Task: estimate the r²SCAN result for Cr23C6-type B6Ni23.
Answer: cell volume per atom 9.5 Å3/atom
Experiment gives it a volume of 10.74 Å³/atom (diffraction).

Task: estimate the r²SCAN result for potassium platinum germanide (KPt4Ge12) (#204).
Answer: cell volume per atom 19.3 Å3/atom

Task: estimate the r²SCAN result for yttrium iridium boride (YIrB2) (#38).
Answer: cell volume per atom 14.9 Å3/atom

Task: estimate the r²SCAN result for magnesium rhodium arsenide (Mg4Rh7As6) (#229).
Answer: cell volume per atom 15.5 Å3/atom
Experiment gives it a volume of 15.43 Å³/atom (diffraction).